Simulation summary

According to PBEsol, ordered Mg0.5Zn0.5O (#187) ((0001)-plane biaxial strain: -1%) has a strain normal to the (0001) plane of 0.943 %. At the r2SCAN level, hexagonal lanthanum oxysulfide (+4.5% (0001) biaxial strain, out-of-plane dimension fixed) shows a theoretical band gap of 3.29 eV. According to PBE0, NaCl-type calcium sulfide ((001)-plane biaxial strain: -1.5%) has a theoretical smallest direct gap of 5.138 eV. Measurements on unstrained CaS (Fm-3m) find a smallest direct gap of 5.3 eV. At the PBE level, CuRu3 (#123) shows a density of states within about 0.2 eV of the Fermi level of 1.298 states/eV per atom, a mean Fermi velocity of 3.784 10⁵ m/s, a shear modulus (Hill average) of 121.6 GPa, a Young's modulus (Hill average) of 313.3 GPa, an elastic constant C11 of 431.5 GPa and an elastic constant C12 of 138.1 GPa. According to optB88-vdW, magnesium germanium nitride (MgGeN2) (#160) ((0001)-plane biaxial strain: +1.5%) has an energy relative to the unstrained cell of 5.255 meV/atom and a mean in-plane stress, positive in tension of 4.079 GPa. According to PBEsol, NbW2 (I4/mmm) has a resistivity times mean free path, ρλ (in the basal plane) of 8.699 10⁻¹⁶ Ω m² and a resistivity times mean free path, ρλ (along c) of 10.29 10⁻¹⁶ Ω m². At the PBE0@PBE level, scheelite-type zirconium silicate shows a theoretical smallest direct gap of 7.268 eV. At the r2SCAN+D3(BJ) level, rock-salt BaS (Fm-3m) (+1% biaxial strain in the (001) plane) shows a volume of 33.4 Å³/atom. Experiment gives unstrained BaS (Fm-3m) a volume of 32.58 Å³/atom (diffraction). At the PBEsol level, BN (F-43m) shows a shear modulus (Hill average) of 388.2 GPa, a Young's modulus (Hill average) of 872.1 GPa, an elastic constant C11 of 792.2 GPa, an elastic constant C12 of 182.3 GPa and an elastic constant C44 of 456.3 GPa. When it is measured, the shear modulus is 405 GPa (cubic (c-BN)), the Young's modulus is 850 GPa (cubic, ceramic, 298 K), the C11 is 820 GPa (cubic (c-BN)), the C12 is 190 GPa and the C44 is 480 GPa (cubic). At the LDA level, ordered Sr0.75Ca0.25O (#221) shows a volume of 15.6 Å³/atom. According to PBE, AlBN2 (#160) (remark: doubtful) has a hole mass (harmonic mean over directions) of 0.678 m_e. According to PBEsol, zinc-blende boron phosphide has a theoretical smallest direct gap of 3.381 eV. When BP (F-43m) is measured, the smallest direct gap is 4.25 eV (film, photo- and electroreflectance). According to SCAN, 3C-silicon carbide (#216) (at 5 GPa) has an electron effective mass of 0.29 m_e. In the lab, SiC (zincblende, F-43m) at ambient pressure shows an electron mass of 0.31 m_e. At the r2SCAN level, NbV (#221) shows a density of states within about 0.4 eV of the Fermi level of 1.505 states/eV per atom. At the r2SCAN level, GaBNP (#156) shows a hole mass (harmonic mean over directions) of 0.383 m_e. At the PET-OMAD-S (machine-learned potential) level, NaYSe2 (#166) shows a volume of 25.0 Å³/atom. At the PET-OMat-S (machine-learned potential) level, Re3Os (#223) shows a lowest optical phonon at the zone centre (negative if imaginary) of 71.30 cm⁻¹. At the PBEsol level, rutile-type zinc fluoride shows a lowest optical phonon at the zone centre (negative if imaginary) of 56.39 cm⁻¹, a mean lattice thermal conductivity at 300 K of 7.503 W/(m K), a lattice thermal conductivity across the c axis at 300 K of 6.614 W/(m K), a lattice thermal conductivity along the c axis at 300 K of 9.279 W/(m K) and a mean lattice thermal conductivity at 300 K with a single isotope of each element of 7.577 W/(m K). According to PBEsol, antifluorite lithium telluride has a lattice constant a of 6.448 Å, a density of 3.506 g/cm³, a mean distance to the nearest neighbour of 2.792 Å, a shortest distance from Li to its first shell of neighbours of 2.792 Å and a longest distance from Li to its first shell of neighbours of 2.792 Å. In the lab, Li2Te (Fm-3m) shows a = 6.517 Å (antifluorite) and a density of 3.39 g/cm³ (fluorite, X-ray). According to LDA, fluorite-type platinum dialuminide (#225) (at 1.5 GPa) (remark: without LO-TO splitting) has a highest zone-center phonon of 308 cm-1. According to LAK, chalcopyrite silver gallium telluride (remark: doubtful: it includes the strain energy of another functional's geometry) has a formation energy of -0.34 eV/atom. As measured, it has a formation enthalpy of -140.2 kJ/mol. At the PBEsol level, SnCN2 (R-3m) shows a hole mass (harmonic mean over directions) of 0.330 m_e. According to PBE, Ru2RhAl3 (#164) (remark: doubtful) has a density of states within about 0.4 eV of the Fermi level of 0.515 states/eV per atom. According to PBEsol, face-centered cubic gold has a bulk modulus of 174 GPa. In the lab, it shows a bulk modulus of 166 GPa (298 K).